First-principles data

Y3ZnN in Pm-3m by HSEsol (remark: without LO-TO splitting) → highest Γ-point phonon frequency 385 cm-1
CaPdBi2O6 in R3 by DFT (r2SCAN) (remark: without LO-TO splitting) → highest Γ-point phonon frequency 640 cm-1
Pt3RhCa2 in R-3m, +6.75% shear strain between [1-100] and [0001] by PET-OMat-S (machine-learned potential) (remark: without LO-TO splitting) → highest Γ-point phonon frequency 240 cm-1
Hg2SiTe4 in I-42m by DFT (LDA) (remark: without LO-TO splitting) → highest Γ-point phonon frequency 354 cm-1
SrMgZn2Ge2 in P-3m1 by DFT (r2SCAN) (remark: without LO-TO splitting) → highest Γ-point phonon frequency 228 cm-1
ReSeTe in P3m1, on the lattice of CrSeTe by r2SCAN+rVV10 (remark: without LO-TO splitting) → highest Γ-point phonon frequency 200 cm-1
LiAg2Ge in Fm-3m by DFT (PBEsol) (remark: without LO-TO splitting) → highest Γ-point phonon frequency 327 cm-1
AlN in F-43m, +3% biaxial strain in the (001) plane by DFT (r2SCAN) (remark: without LO-TO splitting) → highest Γ-point phonon frequency 650 cm-1; vs expt.: AlN (F-43m): highest zone-centre phonon = 646 cm⁻¹ (film, infrared spectroscopic ellipsometry)
ZnRh5 in Cmmm by hybrid DFT (HSE06) (remark: without LO-TO splitting) → highest Γ-point phonon frequency 232 cm-1
GaAlIn2B2N6 in P1 by DFT (PBEsol) (remark: without LO-TO splitting) → highest Γ-point phonon frequency 1277 cm-1
W4SeTe7 in Cm by rVV10 (remark: without LO-TO splitting) → highest Γ-point phonon frequency 246 cm-1
Pd2In3 in P-3m1, -1.6% biaxial strain in the (0001) plane by HSE03 (remark: doubtful: the k-mesh, or the interpolation on it, may be too coarse; without LO-TO splitting) → highest Γ-point phonon frequency 175 cm-1
Cd2MgS2Se in Imm2 by DFT (r2SCAN) (remark: without LO-TO splitting) → highest Γ-point phonon frequency 338 cm-1
GaHg2CuSe4 in I-42m by BLYP+D3(BJ) (remark: without LO-TO splitting) → highest Γ-point phonon frequency 239 cm-1
MgSr4Se5 in R-3m by DFT (r2SCAN) (remark: without LO-TO splitting) → highest Γ-point phonon frequency 259 cm-1
NiSi in P4/nmm, on the lattice of PdSi by HSEsol+SOC (remark: without LO-TO splitting) → highest Γ-point phonon frequency 295 cm-1; vs expt.: NiSi (Pnma): highest zone-centre phonon = 398 cm⁻¹ (film, Raman scattering at room temperature)
hexagonal Sb2Te in P-3m1, +1% biaxial strain in the (0001) plane by r2SCAN+D3(BJ) (remark: without LO-TO splitting) → highest Γ-point phonon frequency 172 cm-1; vs expt.: Sb2Te (P-3m1): highest zone-centre phonon = 162 cm⁻¹ (film, Raman at room temperature)
RuYLa2Ca in P4/mmm by MACE-MPA-0 (machine-learned potential) (remark: without LO-TO splitting) → highest Γ-point phonon frequency 143 cm-1
ScAlO3 in P21/m by DFT (PBEsol) (remark: without LO-TO splitting) → highest Γ-point phonon frequency 796 cm-1
AlNb2 in I4/mmm by DFT (r2SCAN) (remark: without LO-TO splitting) → highest Γ-point phonon frequency 306 cm-1
Co3Al2Ge2 in Immm by CHGNet 0.3.0 (machine-learned potential) (remark: without LO-TO splitting) → highest Γ-point phonon frequency 279 cm-1
VTl2F6 in Fm-3m, +1.6% uniaxial strain along [111], other dimensions held by DFT (PBEsol) (remark: without LO-TO splitting) → highest Γ-point phonon frequency 579 cm-1
CuC2N2Se2 in P-1, on the lattice of CuC2N2S2 by r2SCAN+D3(BJ) (remark: without LO-TO splitting) → highest Γ-point phonon frequency 2194 cm-1
PdRb2S2 in Immm, on the lattice of K2PdS2 by r2SCAN+D3(BJ) (remark: without LO-TO splitting) → highest Γ-point phonon frequency 346 cm-1
VTi2C3 in P-3m1 by PET-OMAD-S (machine-learned potential) (remark: without LO-TO splitting) → highest Γ-point phonon frequency 687 cm-1
ScCsTe2 in Ama2 by PET-OMAD-S (machine-learned potential) (remark: without LO-TO splitting) → highest Γ-point phonon frequency 313 cm-1
KCsH2Br4 in I422 by DFT (LDA) (remark: without LO-TO splitting) → highest Γ-point phonon frequency 1166 cm-1
LuNaS2 in R-3m, -1.5% biaxial strain in the (0001) plane by DFT (r2SCAN) (remark: without LO-TO splitting) → highest Γ-point phonon frequency 298 cm-1
Ir3Ti2Li in P4/mmm by hybrid DFT (HSE06) (remark: without LO-TO splitting) → highest Γ-point phonon frequency 561 cm-1
Sn3CdO4 in Amm2, -1% biaxial strain in the (001) plane by r2SCAN+D3(BJ) (remark: without LO-TO splitting) → highest Γ-point phonon frequency 558 cm-1
ZrSeTe in C2/m by r2SCAN+rVV10 (remark: without LO-TO splitting) → highest Γ-point phonon frequency 237 cm-1
Ni3Mo in Pmmm by MACE-MPA-0 (machine-learned potential) (remark: without LO-TO splitting) → highest Γ-point phonon frequency 214 cm-1